Computed values

SnSTe [P3m1], at 6 GPa by vdW-DF-cx → V/N 23 Å^3/atom
Ge3SiO8 [R-3] by DFT (PBEsol) → V/N 8 Å^3/atom
PdNi3Ge2Si2 [Pm], -1% biaxial strain in the (001) plane by PET-MAD-S 1.6 (machine-learned potential) → V/N 13 Å^3/atom
AgAuO (silver gold oxide) [Cmme], +2.4% uniaxial strain along [100] by r2SCAN+D4 → V/N 17 Å^3/atom
ScCu2GaO4 [C2/m] by DFT (PBEsol) → V/N 12 Å^3/atom
BiSbS3 [C2] by CHGNet 0.3.0 (machine-learned potential) (remark: doubtful: it relaxed to a cell whose proportions differ from the given one's by over 8%) → V/N 26 Å^3/atom
CoPd intermetallic [P-6m2], +1.5% uniaxial strain along [0001] by DFT (PBE) → V/N 14 Å^3/atom
Zn2SSe [Pmn21], -0.8% biaxial strain in the (010) plane by DFT (PBEsol) → V/N 21 Å^3/atom
Ba2ZrSnO6 (barium zirconium tin oxide) [Fm-3m], +0.75% uniaxial strain along [111] by rigid-ion Morse (force field) → V/N 14 Å^3/atom
WTa7 [P2/m] by PET-OMat-S (machine-learned potential) → V/N 18 Å^3/atom
HgZn6O7 [C2/m] by DFT (PBE) → V/N 11 Å^3/atom
InN (indium nitride) [F-43m] by MS2 → V/N 16 Å^3/atom [experiment: InN (P63mc): volume = 15.39 Å³/atom (diffraction)]
BaNi4PbSi2 [P-6m2] by SevenNet-0 (machine-learned potential) → V/N 18 Å^3/atom
GaInN2 (gallium indium nitride) [P3m1] by DFT (PBEsol) → V/N 13 Å^3/atom
La3Ti2N3O4 [I-4m2] by r2SCAN meta-GGA → V/N 13 Å^3/atom
Ta5MoN6 (tantalum molybdenum nitride) [P-6m2] by PET-OMat-S (machine-learned potential) → V/N 11 Å^3/atom
HgSbSe2 [R-3m] by PET-OMat-S (machine-learned potential) → V/N 27 Å^3/atom
InGaP2 (indium gallium phosphide) [P3m1], +1% uniaxial strain along [0001] by CHGNet 0.3.0 (machine-learned potential) → V/N 23 Å^3/atom
PdIr intermetallic [R-3m], +2.4% biaxial strain in the (0001) plane by DFT (PBEsol) → V/N 15 Å^3/atom
WMoSi2C4 [P3m1], -1% biaxial strain in the (0001) plane by DFT (PBEsol) → V/N 11 Å^3/atom
beta-Ge3N4 by PET-OMat-S (machine-learned potential) → V/N 13 Å^3/atom
SnSi2CGe2 [Imm2] by SevenNet-l3i5 (machine-learned potential) → V/N 20 Å^3/atom
CdGeNSb [P3m1] by DFT (PBE) → V/N 23 Å^3/atom
Ge4Si5C3 [P3m1], at 4 GPa by PBE+D3(BJ) → V/N 16 Å^3/atom
ZrSn3S4Se4 [P3m1] by PBE+D3(BJ) → V/N 24 Å^3/atom
WMo [C2/m], +1.5% uniaxial strain along [010] by PET-OMAD-S (machine-learned potential) → V/N 16 Å^3/atom
tetragonal Mo2N, +1% uniaxial strain along [001] by CHGNet 0.3.0 (machine-learned potential) → V/N 12 Å^3/atom [experiment: unstrained Mo2N (I41/amd): volume = 11.76 Å³/atom (diffraction)]
WZrSe4 (tungsten zirconium selenide) [P3m1] by rVV10 → V/N 24 Å^3/atom
RbK2FeF5 (rubidium potassium iron fluoride) [P4/mbm] by PBE+U → V/N 19 Å^3/atom
In8WSSe6 [P3m1], at 1.5 GPa by rVV10 → V/N 28 Å^3/atom
Lu3Fe4Sn4 intermetallic [Immm] by DFT (PBE) → V/N 20 Å^3/atom
Ge4SSe7 [C2], +0.5% biaxial strain in the (010) plane by DFT (PBE) → V/N 29 Å^3/atom